{"compound": "Mo3WS8", "space_group": "Pmm2, No. 25", "system": "under biaxial strain of +1.5% in the (010) plane, other dimensions fixed", "method": "HSE06@PBE", "calculated lowest direct bandgap [eV]": 1.893}
{"compound": "Li2TaVO6", "space_group": "R3", "method": "PBE", "calculated lowest direct bandgap [eV]": 2.522}
{"compound": "Zn2Ca3SrN4", "space_group": "Amm2, No. 38", "method": "PBE0@PBE", "calculated lowest direct bandgap [eV]": 2.483}
{"compound": "zinc-blende InP", "system": "(001) in-plane biaxial strain of -1%", "method": "HSE06@PBE", "calculated lowest direct bandgap [eV]": 1.081, "expt.": "unstrained InP (sphalerite, F-43m): band gap 1.35 eV (at Γ)"}
{"compound": "InAl2GaO6", "space_group": "R3, No. 146", "system": "sheared by +1.5% between the [1-100] and [0001] axes", "method": "HSE06@PBE", "calculated lowest direct bandgap [eV]": 5.114}
{"compound": "ZrSiC2", "space_group": "R3m, No. 160", "system": "(0001) in-plane biaxial strain of +1.2%", "method": "LDA (VWN)", "calculated lowest direct bandgap [eV]": 1.005}
{"compound": "BaPbSn2O6", "space_group": "P4/mmm", "method": "LDA", "calculated lowest direct bandgap [eV]": 1.777}
{"compound": "cubic TiBaO3", "system": "(001) in-plane biaxial strain of -2%", "method": "GW (G0W0 from PBE)", "calculated lowest direct bandgap [eV]": 3.132, "expt.": "unstrained TiBaO3 (Pm-3m): band gap 3.41 eV (thermal gap from high-temperature equilibrium conductivity (above 600 C), conductivity minimum vs PO2)"}
{"compound": "ZnMgO2", "space_group": "P3m1, No. 156", "system": "(0001) in-plane biaxial strain of +3%", "method": "HSE06@PBE", "calculated lowest direct bandgap [eV]": 3.542, "expt.": "ZnMgO2 (alloy, P63mc): band gap 4.5 eV (film)"}
{"compound": "BeSiAs2", "space_group": "R3m, No. 160", "method": "HSE03", "calculated lowest direct bandgap [eV]": 0.825}
{"compound": "hexagonal WO3", "space_group": "P6/mmm", "method": "GW (G0W0 from PBE)", "calculated lowest direct bandgap [eV]": 1.842, "expt.": "WO3 (P21/c): smallest direct gap 3.5 eV (direct optical gap, photoelectrochemical)"}
{"compound": "Mg3N2O8", "space_group": "P21/c, No. 14", "system": "uniaxial ε_[001] = +2%, ε⊥ = 0", "method": "PBE0@PBE", "calculated lowest direct bandgap [eV]": 7.792}